Crystal	Symmetry	System	Theory	Result	observed
Mg5ZnO6	P-3m1, no. 164	at 5 GPa	HSE	computed minimum vertical band gap 5.594 eV	-
SiTe2	Ibam	-	HSE12s	computed minimum vertical band gap 0.876 eV	-
SrCaS2	P4/mmm, no. 123	-1.5% biaxial strain in the (001) plane	r2SCANh	computed minimum vertical band gap 3.411 eV	-
Sc2O2Se	P-3m1	-3% uniaxial strain along [0001]	GGA-PBEsol	computed minimum vertical band gap 2.104 eV	-
Al5As4Sb	Imm2, no. 44	on the lattice of Ga5As4Sb	HSE	computed minimum vertical band gap 1.563 eV	-
Ta3N5	Cmcm	-	MS-B86bl	computed minimum vertical band gap 1.569 eV	-
Rb2HgSiSe4	I-42m	on the lattice of K2HgSiSe4	HISS	computed minimum vertical band gap 3.374 eV	-
AlN	-	-	PBE0	computed minimum vertical band gap 6.507 eV	band gap 6.2 eV (wurtzite, 300 K, direct)
Sc2InAl3N6	P-3m1, no. 164	-	HSE	computed minimum vertical band gap 3.245 eV; G_VRH 157.6 GPa; Young's modulus (Voigt–Reuss–Hill average) 387.3 GPa; single-crystal elastic constant C11 477.7 GPa; single-crystal elastic constant C12 138.4 GPa; single-crystal elastic constant C13 93.20 GPa	-
Rb2AcYTe4	P2/m	-	TPSSh	computed minimum vertical band gap 2.215 eV	-
γ-GaSe	-	-0.8% uniaxial strain along [11-20]	HSE06+D3	computed minimum vertical band gap 1.983 eV; elastic strain energy 0.530 meV atom⁻¹; applied uniaxial stress (σ > 0 for tension) -0.826 GPa	unstrained GaSe (R3m): band gap 2.0 eV
CsLiGeF6	P312, no. 149	+3% biaxial strain in the (0001) plane	HSE	computed minimum vertical band gap 8.447 eV; elastic strain energy 4.542 meV atom⁻¹; average in-plane stress (tensile positive) 1.342 GPa	-
BeCN2	I-4m2, no. 119	-2% uniaxial strain along [001]	MN15-L	computed minimum vertical band gap 4.257 eV	-
SiO2	Cc, no. 9	+1.6% biaxial strain in the (010) plane, other dimensions held	GGA-PBEsol	computed minimum vertical band gap 5.564 eV	unstrained SiO2 (P42/mnm): optical gap 8.75 eV (single crystal, 290 K, optical absorption threshold)
Al5P3AsSb	R3m, no. 160	-	r2SCAN0	computed minimum vertical band gap 2.418 eV	-
GeIBr	Pmn21, no. 31	-	HISS+SOC	computed minimum vertical band gap 2.571 eV	-
InAl2PAs2	I-4m2, no. 119	-	M05	computed minimum vertical band gap 2.901 eV	-
AlBAs2	R3m, no. 160	-	CAM-B3LYP	computed minimum vertical band gap 4.508 eV	-
Pb3Sn3Se2Te4	C2/m, no. 12	+1.5% biaxial strain in the (010) plane	r2SCAN0	computed minimum vertical band gap 1.181 eV	-
Ag3VTe4	P-43m, no. 215	+1% biaxial strain in the (110) plane	rSCAN	computed minimum vertical band gap 0.687 eV	-
Sn2SeS3	R-3m, no. 166	+2.4% biaxial strain in the (0001) plane	r²SCAN	computed minimum vertical band gap 1.021 eV	-
Sc3CuO6	P-1	-	DD-r2SCANH	computed minimum vertical band gap 2.521 eV	-
stannite-type Cu2ZnGeTe4	-	-1.5% uniaxial strain along [110]	HSE	computed minimum vertical band gap 0.547 eV; elastic strain energy 1.453 meV atom⁻¹; applied uniaxial stress (σ > 0 for tension) -1.090 GPa	-
Zr2Pt2AlSb	I-42d, no. 122	on the lattice of Zr2Ni2AlSb	HSE	computed minimum vertical band gap 1.698 eV	-